- Mo2TeSe3 (P3m1): DFT-HSE06 calculated least direct gap 1.39 eV, calculated band gap with spin-orbit coupling 1.13 eV [experimental value: Mo2TeSe3 (alloy, P63/mmc): optical gap 1.42 eV (1 layer, photoluminescence peak)]
- n = 3 Ruddlesden–Popper Sr4Ti3O10: DFT-HSE06 calculated least direct gap 3.73 eV, density 5.10 g/cm³, energy above competing phases -1 meV/atom
- Sc2Ti2O7 (C2/m): DFT-HSE06 calculated least direct gap 5.59 eV
- HgBeSe2 (I-42d): DFT-HSE06 calculated least direct gap 1.86 eV, calculated band gap with spin-orbit coupling 1.76 eV
- NaIn(CO3)2 (R-3): DFT-r2SCAN calculated least direct gap 5.11 eV
- wolframite indium orthoniobate: DFT-HSE06 calculated least direct gap 4.94 eV
- CuIn2PSe2 (I-4m2): DFT-HSE06 calculated least direct gap 0.78 eV
- OsSn (P213): DFT-HSE06 calculated least direct gap 0.67 eV
- PbSnTe2 (R-3m): DFT-HSE06 calculated least direct gap 0.67 eV
- Na2In2GeSe6 (Cc): DFT-HSE06 calculated least direct gap 2.39 eV [experimental value: band gap 2.47 eV (powder, UV-vis-NIR diffuse reflectance)]
- HfTeSe4 (P2/m): HSE06+D3 calculated least direct gap 1.06 eV, density 6.89 g/cm³, energy above competing phases 71 meV/atom
- chalcopyrite zinc tin antimonide: DFT-HSE06 calculated least direct gap 0.48 eV [experimental value: band gap 0.4 eV (chalcopyrite, 298 K)]
- MgHg3S4 (I-42m): DFT-HSE06 calculated least direct gap 1.37 eV
- Ga2SnTe (I-42d): HSE06+D3 calculated least direct gap 0.88 eV, density 5.58 g/cm³, energy above competing phases 46 meV/atom
- Mg3ZnSe4 (Pmn21): DFT-HSE06 calculated least direct gap 3.39 eV
- HgZnS2 (R3m): HSE06+D3 calculated least direct gap 1.49 eV, density 6.25 g/cm³, energy above competing phases 36 meV/atom
- La3YS6 (R-3): r2SCAN+rVV10 calculated least direct gap 3.08 eV
- Mg2TeS (R3m): DFT-HSE06 calculated least direct gap 2.36 eV
- BaMg3TiN4 (Cm): DFT-HSE06 calculated least direct gap 3.63 eV
- SrGa2Br6 (R3): DFT-HSE06 calculated least direct gap 4.22 eV
- thortveitite (scandium pyrosilicate) (C2/m): DFT-HSE06 calculated least direct gap 6.58 eV
- ZnIn2Te4 (P2/m): DFT-HSE06 calculated least direct gap 1.18 eV [experimental value: ZnIn2Te4 (phase not stated): smallest direct gap 1.9 eV (85 K, unpolarized reflection)]
- Ca2CdAs2 (Cmc21): HSE06+D3 calculated least direct gap 1.60 eV, calculated band gap with spin-orbit coupling 1.43 eV, density 4.79 g/cm³, energy above competing phases -40 meV/atom [experimental value: band gap 1.0 eV (UV/vis absorption)]
- AgGaSiO4 (R3c): DFT-PBEsol calculated least direct gap 2.23 eV
- tetragonal scheelite BiVO4 (I41/a): DFT-HSE06 calculated least direct gap 3.37 eV
- ZnGe(PO4)2 (C2/m): DFT-HSE06 calculated least direct gap 5.49 eV
- potassium ethanedioate (K2C2O4) (Pbam): DFT-HSE06 calculated least direct gap 4.38 eV
- Cu2SiSe2S (Cmc21): DFT-HSE06 calculated least direct gap 2.10 eV
- Zn4SeS3 (R3m): DFT-HSE06 calculated least direct gap 2.64 eV, calculated band gap with spin-orbit coupling 2.51 eV, density 4.37 g/cm³, energy above competing phases 10 meV/atom
- AgZnCl3 (C2/c): DFT-HSE06 calculated least direct gap 3.81 eV, calculated band gap with spin-orbit coupling 3.74 eV
- Ba2Ag2Te3 (C2/m): DFT-HSE06 calculated least direct gap 2.07 eV
- Li2Nb4O11 (C2/c): r2SCANh calculated least direct gap 4.21 eV, calculated band gap with spin-orbit coupling 3.94 eV, density 4.58 g/cm³, energy above competing phases 47 meV/atom